Q: What does Boltzmann equation in PET-MAD, on a structure that the potential relaxed and DFT didn't give for Cd2CoTaO6 (R-3) (temperature: 300)?
A: The wave-like tunneling fraction of κL at 300 K from the Boltzmann transport equation with a machine learning potential is 14 %, the relative weight of the four-phonon channel in the scattering of phonons that carry heat, from MLIP-based Boltzmann transport at 300 K is 17 % and the phonon mean free path at which the normalized cumulative κL reaches 0.5 (BTE with an MLFF, T = 300 K) is 3.3 nm.

Q: What does DFT (r2SCAN) give for Ca3TlH4 (P4/mmm)?
A: The mass density is 3.97 g/cc, the decomposition energy (negative if stable) is 36 meV atom⁻¹, the cohesive energy of the solid is 2.81 eV per atom and the Fermi-level density of states is 0.17 per eV per atom.

Q: What does DFT (r2SCAN) give for intermetallic TmAgSn (P-62m)?
A: The cell volume per atom is 22.8 Å³/atom.

Q: What does DFT (r2SCAN) give for ordered KMnSb0.5P0.5 (P4mm)?
A: The DOS effective mass of electrons mde is 0.94 m_e, the lightest principal electron mass is 0.93 m_e, the largest principal value of the conduction-band effective mass tensor is 1.14 m_e, the CB to CB+1 separation ΔE at the CBM k-point is 0.23 eV, the m*_DOS,h is 2.38 m_e and the hole effective mass in the lightest direction is 0.43 m_e.

Task: estimate the PBEsol, at 300 K with vibrations result for antiperovskite CdNi3N.
Answer: V(300 K) from PBEsol including phonons 11.09 Å³/atom
In experiments on CdNi3N (Pm-3m), the volume is 11.40 Å³/atom (diffraction).

Task: estimate the DFT (r2SCAN) result for cubic holmium dihydride.
Answer: formation energy from the elements -0.80 eV per atom
In the lab, HoH2 (Fm-3m) shows a formation enthalpy of -51.7 kcal/mol (298 K).

Q: What does an independent-particle absorption spectrum (r2SCAN+rVV10, shifted to HSE06's gap) give for potassium barium tin telluride (K2BaSnTe4) (I-42m)?
A: The birefringence Δn at 589 nm is 0.025, the refractive index at 589 nm is 2.99 and the calculated absorption onset relative to the band gap is 0.71 eV.

Q: What does r2SCAN+rVV10 give for Y3LiSiSe6S (P21)?
A: The formation energy from the elements is -1.73 eV per atom.

Q: What does DFT (r2SCAN) give for C15 Laves phase Pd2Ba (Fd-3m)?
A: The volume-normalized absorption cross-section of a small spherical particle in water, averaged over λ = 700–1350 nm is 3.4 μm² per μm³ and the volume-normalized absorption cross-section of a small spherical particle in water, averaged over λ = 400–700 nm is 13.9 μm² per μm³.

Task: estimate the hybrid DFT (HSE06) result for Cu2CdSiO4 (C222).
Answer: cell volume per atom 15.1 Å³/atom

Task: estimate the DFT (r2SCAN) result for intermetallic SrAg2Tl (Imma).
Answer: formation energy from the elements -0.20 eV per atom

Task: estimate the the Bethe-Salpeter equation (on r2SCAN's bands) result for LiPHF5 (P4/n) (gap: G0W0).
Answer: BSE-calculated electron–hole binding energy of the lowest-lying spin-singlet exciton 2.954 eV, energy separation from S1 to the first bright excitonic state 0.000 meV, E(first non-dark singlet) − E(S1) 0.000 meV, total oscillator strength density of the lowest-lying bright exciton 2.60 per nm³, oscillator strength f of the lowest-energy bright exciton, maximized over light polarization 7.8 per nm³ and E(S1) − E(T1) 1170.9 meV